Simulation summary

compound & symmetry & theory & remark & result & expt. \\
\hline
Ce15B8N25 & R-3c, no. 167 & PBE & - & cell parameter a 14.138 Å; c lattice constant 20.891 Å & a = 14.5, c = 21.155 Å (diffraction) \\
MnGeAs2 & I-42d & PBE & - & cell parameter a 5.823 Å; c lattice constant 11.146 Å & - \\
LaSbS2Br2 & P21/c, no. 14 & PBE0 & - & cell parameter a 8.745 Å; length of lattice vector b 9.295 Å; c lattice constant 18.552 Å; beta 103.13 deg & - \\
Lu5Sn3 & P63/mcm, no. 193 & optB86b-vdW & - & cell parameter a 8.682 Å; c lattice constant 6.311 Å & - \\
CdMoTeO6 & P-421m, no. 113 & SCAN & - & cell parameter a 5.270 Å; c lattice constant 9.075 Å & a = 5.284 Å (tetragonal) \\
kesterite Cu2ZnGeS4 & I-4 & vdW-DF2 & - & cell parameter a 5.535 Å; c lattice constant 10.958 Å & a = 5.342, c = 10.51 Å (X-ray diffraction) \\
foordite (SnNb2O6) & - & PBEsol & - & cell parameter a 17.114 Å; length of lattice vector b 4.870 Å; c lattice constant 5.566 Å; beta 91.52 deg & SnNb2O6 (C2/c): a = 17.12 Å (film, 20 nm, X-ray diffraction, on the paper's own axes) \\
pseudo-hollandite TlCr5Se8 & - & optB88-vdW & - & cell parameter a 18.762 Å; length of lattice vector b 3.664 Å; c lattice constant 8.864 Å; beta 104.81 deg & a = 18.699, b = 3.594, c = 8.942 Å (diffraction, on the paper's own axes) \\
perovskite KTaO3 & - & r2SCAN0 & - & cell parameter a 3.968 Å & a = 3.989 Å (cubic perovskite) \\
CaC2-type BaC2 & - & PBEsol & - & cell parameter a 4.313 Å; c lattice constant 7.170 Å & a = 4.39, c = 7.05 Å \\
orthoferrosilite (FeSiO3) & - & r2SCANh & - & cell parameter a 5.238 Å; length of lattice vector b 18.420 Å; c lattice constant 9.044 Å & a = 5.237, b = 18.418, c = 9.078 Å (297 K, diffraction, on the paper's own axes) \\
Fe2As & P4/nmm, no. 129 & vdW-DF3-opt2 & - & cell parameter a 3.591 Å; c lattice constant 5.809 Å & a = 3.627, c = 5.973 Å (Cu2Sb type) \\
Cr2N & P-31m & RPBE & - & cell parameter a 4.824 Å; c lattice constant 4.526 Å & a = 4.81 Å (hexagonal) \\
MoF5 & C2/m, no. 12 & PBE+D3 & D3 may have made this false & cell parameter a 9.707 Å; length of lattice vector b 14.393 Å; c lattice constant 5.279 Å; beta 94.79 deg & a = 9.472, b = 14.12, c = 5.086 Å (single crystal, 100 K, single-crystal XRD, on the paper's own axes) \\
Tl2TeI6 & P21/c, no. 14 & HSEsol & - & cell parameter a 7.654 Å; length of lattice vector b 8.471 Å; c lattice constant 13.350 Å; beta 124.25 deg & a = 7.765, b = 8.174, c = 13.756 Å (X-ray powder diffraction, on the paper's own axes) \\
rock salt ThC & - & optB88-vdW & - & cell parameter a 5.356 Å & a = 5.34 Å (fcc) \\
Na2ZnGe2S6 & Cc, no. 9 & r2SCAN0 & - & cell parameter a 7.304 Å; length of lattice vector b 12.351 Å; c lattice constant 11.506 Å; beta 100.69 deg & - \\
matlockite-type PbBrF & - & rev-vdW-DF2 & - & cell parameter a 4.194 Å; c lattice constant 7.614 Å & a = 4.18, c = 7.59 Å (PbFCl type) \\
Na2CdSnS4 & C2, no. 5 & vdW-DF-cx & it relaxed far from the starting structure & cell parameter a 8.469 Å; length of lattice vector b 8.445 Å; c lattice constant 6.709 Å; beta 128.79 deg & - \\
monoclinic WO2 & - & r2SCAN0 & - & cell parameter a 5.528 Å; length of lattice vector b 4.892 Å; c lattice constant 5.647 Å; beta 120.70 deg & a = 4.86, c = 2.77 Å (distorted rutile, rutile-type subcell of distorted structure, on the paper's own axes) \\
MoSi2-type Hf2Cu & I4/mmm & OFR2 & - & cell parameter a 3.142 Å; c lattice constant 11.038 Å & a = 3.164, c = 11.153 Å (C11b) \\
Co2B & I4/mcm & revTPSS & - & cell parameter a 4.898 Å; c lattice constant 4.216 Å & a = 5.01, c = 4.21 Å (CuAl2 type (C16)) \\
Ba2BiInSe5 & Cmc21, no. 36 & AM05 & - & cell parameter a 4.308 Å; length of lattice vector b 19.178 Å; c lattice constant 13.150 Å & a = 4.328, b = 19.117, c = 13.181 Å (293 K, diffraction, on the paper's own axes) \\
GdPd3 & Pm-3m, no. 221 & HSE06+D3 & - & cell parameter a 4.038 Å & a = 4.085 Å (304 K, X-ray diffraction) \\